VLiTe2 [#194] by HSE => computed band gap 0.63 eV
TiHfSi [#139] by mBEEF => formation energy per atom -0.68 eV atom⁻¹
Hg4As5P3 [#1] by SOGGA (remark: doubtful: it includes the strain energy of another functional's geometry) => HgP2–HgAs2 mixing energy (Pna21 endmembers as reference) 24.68 meV/atom
Fe3N2 [#139], uniaxially strained by -0.75% along [100] by GGA-PBEsol (remark: not the ground state) => mean atomic volume 8.8 Å3/atom
Ga3BP4 [#25] by HSE => computed Eg (direct) 1.617 eV
Pd2Lu2Ge [#71] by DFT-LDA (remark: doubtful: it includes the strain energy of another functional's geometry) => formation energy per atom -0.86 eV atom⁻¹
Al2BeTe2Se2 [#1] by GGA-PBEsol => average high-frequency dielectric constant 7.525, long-wavelength index of refraction (isotropic average) 2.743
MnPd2Ga [Fm-3m] by PET-OMat-S (machine-learned potential) => mean atomic volume 14.9 Å3/atom
zinc-blende MgSe [F-43m], -1.6% biaxial strain in the (001) plane by HSE => computed Eg (direct) 3.655 eV [lab value: unstrained MgSe (zinc blende, F-43m): band gap = 4.05 eV (300 K)]
MoTiCN [#99] by DFT-LDA => computed band gap 0.00 eV
GaSn2CuO4 [#12], uniaxially strained by +2% along [001] by HSE => longest Ga–neighbour distance in the first coordination sphere 2.100 Å, mean transverse strain ε_trans -0.184 %
ZnMg5SSe2Te3 [#6] by r²SCAN+D4 => average high-frequency dielectric constant 4.985, long-wavelength index of refraction (isotropic average) 2.233
ZnLiRbO2 [#119] by GGA-PBEsol => average high-frequency dielectric constant 3.596, long-wavelength index of refraction (isotropic average) 1.896, Δn (ne − no) -0.098
rock-salt ZrN by TM => mean atomic volume 12.0 Å3/atom [lab value: volume = 11.99 Å³/atom (diffraction)]
Ga5FeHf [#123], uniaxially strained by -3.6% along [100] by GGA-PBEsol (remark: without LO-TO splitting) => highest Γ-point phonon frequency 333 cm-1
Hg2LiBSe4 [#82], (001) biaxial strain, ε = +1.5% by PET-MAD-S 1.6 (machine-learned potential) (remark: without LO-TO splitting) => highest Γ-point phonon frequency 535 cm-1